DFT results

We ran DFT-HSE06 on potassium uranate [I4/mmm] and found that its E_f is -2.79 eV per atom. Measurements on it find a formation enthalpy of -1920 kJ/mol (298.15 K, solution calorimetry).

When Sc5SbSe4 [Immm] is calculated with r2SCAN+rVV10, the E_f is -1.68 eV per atom.

When NiLaSrO4 [I4mm] is calculated with DFT-r2SCAN, the E_f is -2.65 eV per atom.

We ran DFT-r2SCAN on Pd7LiAs2 [I4/mmm] and found that its E_f is -0.37 eV per atom.

When ScNbP2O12S [Cc] is calculated with r2SCANh, the E_f is -2.56 eV per atom.

We ran revTPSS on AuPt2 [P-3m1] and found that its E_f is 0.04 eV per atom.

When YK3Si2O7 [P63/mmc] is calculated with DFT-r2SCAN, the E_f is -2.94 eV per atom.

When ilmenite CdTiO3 [R-3] is calculated with r2SCAN+rVV10, the E_f is -2.60 eV per atom. Experiment gives it a formation enthalpy of -1231 kJ/mol (298 K, Barin's thermochemical tables).

When Sn5Sr3 [Cmcm] is calculated with BEEF-vdW, the E_f is -0.55 eV per atom.

When InSiS3 [P-31m] is calculated with DFT-HSE06, the E_f is -0.67 eV per atom.

We ran r2SCAN+rVV10 on Sc2Ge [Pnma] and found that its E_f is -0.76 eV per atom.

We ran DFT (LDA) on BeZn3Se4 [I-42m] and found that its E_f is -0.70 eV per atom.

When Ti8Ga7AsF48 [P-1] is calculated with r2SCAN+U, the E_f is -3.24 eV per atom.

When AlLiNa2H6 [Fm-3m] is calculated with DFT-HSE06, the E_f is -0.26 eV per atom.

We ran HSE06+D3 on BiSrSe2F [P4/nmm] and found that its E_f is -1.92 eV per atom.

We ran DFT-r2SCAN on Fe8Al [I4/mmm] and found that its E_f is -0.07 eV per atom.

We ran r2SCAN+rVV10 on InRb2Ge4As7 [Pmn21] and found that its E_f is -0.17 eV per atom.

When CoSbS [P213] is calculated with r2SCAN+rVV10, the E_f is -0.39 eV per atom.

We ran r2SCAN+rVV10 on CuSrSF [P4/nmm] and found that its E_f is -2.34 eV per atom.

When WTaNaO6 [Imma] is calculated with r2SCAN+rVV10, the E_f is -2.62 eV per atom.

When Hf8Cr8ZnAg7S32 [Fmm2] is calculated with DFT-r2SCAN, the E_f is -1.20 eV per atom.

We ran DFT-r2SCAN on Ba3MoO6 [P21/c] and found that its E_f is -2.79 eV per atom.

When Ca2BiO6P [Cmc21] is calculated with DFT-r2SCAN, the E_f is -2.71 eV per atom.

When Mo3CsTe3 [P63/m] is calculated with r2SCAN+rVV10, the E_f is -0.61 eV per atom.